Computed values

## CoNi3 in R-3m, (0001) biaxial strain, ε = +1.6%
HSE06 results
density of states within about 0.2 eV of the Fermi level: 0.406 states/eV per atom
spin polarisation near the Fermi level: -44.37 %
largest spin moment on one atom: 2.015 μB
energy relative to the unstrained cell: 17.17 meV/atom
mean in-plane stress, positive in tension: -3.397 GPa
expt.: unstrained CoNi3 (alloy, Fm-3m): ordered moment = 1.9 μB (for Co, neutron diffuse scattering)